Computed values

Crystal & Space group & Case & observed & Functional & Result \\
\hline
orthorhombic tridymite (silica) & #20 & (100) in-plane biaxial strain of +3% & unstrained SiO2 (C2221): volume = 15.08 Å³/atom (diffraction) & non-SCC DFTB (tight binding) & mean atomic volume 15.0 A^3/atom \\
Zr5CN4 & #12 & (100) in-plane biaxial strain of +1% & - & DFT (r2SCAN) & mean atomic volume 12.4 A^3/atom \\
hcp copper & #194 & ε_[11-20] = +3%, uniaxial & unstrained Cu (cubic, Fm-3m): density = 8.96 g/cm³ (298 K) & DFT-PBE & c 4.175 Å; ρ 8.705 g/cm^3; average nearest-neighbour interatomic distance 2.562 Å; minimum first-shell distance around Cu 2.562 Å; maximum first-shell bond length around copper 2.648 Å; average transverse strain -0.995 % \\
zinc-blende gallium nitride & - & (001) in-plane biaxial strain of +2% & unstrained GaN (P63mc): volume = 11.52 Å³/atom (diffraction) & Stillinger-Weber (force field) & mean atomic volume 11.7 A^3/atom \\